{"formula": "AgAu3O2", "sg": "R-3m, #166", "xc": "PBEsol", "a-axis length [Å]": 5.997, "c [Å]": 9.975, "ρ [g/cm³]": 11.72, "mean distance to the closest neighbouring atom [Å]": 2.066, "minimum first-shell distance around Ag [Å]": 2.277, "maximum distance from Ag to its first-shell neighbors [Å]": 2.277}
{"formula": "L12 Fe3Al", "case": "AFM, alternating (111) planes", "xc": "WC", "remark": "doubtful: it includes the strain energy of another functional's geometry", "energy relative to the ferromagnetically initialized state [meV per Fe atom]": 141.3}
{"formula": "WRu", "sg": "P4/mmm, #123", "xc": "PBE", "average volume per atom [Å3/atom]": 15.0}
{"formula": "Zr3Ti4N7", "sg": "C2/m, #12", "xc": "PBE", "calculated band gap [eV]": 0.00}
{"formula": "ordered Ge0.5Si0.5O2", "sg": "P-42_1m, #113", "xc": "PET-MAD-S 1.6 (machine-learned potential)", "average volume per atom [Å3/atom]": 8.5}
{"formula": "Ge2Al2O5", "sg": "P-3m1", "xc": "r²SCAN+rVV10", "average volume per atom [Å3/atom]": 10.8}
{"formula": "Fe4Ni", "sg": "Fmmm, #69", "case": "-1.5% (001) biaxial strain", "xc": "EAM (force field)", "average volume per atom [Å3/atom]": 11.2}
{"formula": "HgCo5O6", "sg": "P3m1, #156", "case": "at 8 GPa", "xc": "vdW-DF-C09", "calculated band gap [eV]": 0.00}
{"formula": "PbZnS2", "sg": "P3m1, #156", "xc": "LDA", "average volume per atom [Å3/atom]": 25.1}
{"formula": "HgTe", "sg": "F-43m", "experiment": "HgTe (zinc blende, F-43m): highest zone-centre phonon = 116 cm⁻¹ (film, 1.5 K, resonant Raman scattering)", "xc": "PBE+D3(BJ)", "remark": "without LO-TO splitting", "highest phonon wavenumber at q = 0 (without LO–TO splitting) [cm-1]": 109}
{"formula": "rock-salt TiC", "sg": "Fm-3m", "case": "+2% biaxial strain in the (111) plane", "xc": "MEAM (force field)", "remark": "without LO-TO splitting", "highest phonon wavenumber at q = 0 (without LO–TO splitting) [cm-1]": 696}
{"formula": "Na2La2Mn3O10", "sg": "I4/mmm, #139", "xc": "PBE+U", "average volume per atom [Å3/atom]": 12.0}
{"formula": "3C-SiC", "sg": "F-43m, #216", "case": "+2.4% uniaxial deformation along [001], cell otherwise fixed", "xc": "LDA", "lowest optical-branch frequency at the BZ center (negative for an imaginary mode) [cm-1]": 775.8}
{"formula": "LiPtCdGa", "sg": "F-43m, #216", "xc": "PBE", "remark": "without LO-TO splitting", "highest phonon wavenumber at q = 0 (without LO–TO splitting) [cm-1]": 309}
{"formula": "Pd5AuSn2", "sg": "Amm2, #38", "case": "at 12 GPa", "xc": "r²SCAN+SOC", "DOS within ~0.2 eV of EF [states/eV per atom]": 0.326}
{"formula": "ordered Ge0.5Sn0.5O2", "sg": "Cmmm, #65", "xc": "GW (G₀W₀@PBEsol)", "calculated direct gap Eg,dir [eV]": 2.675}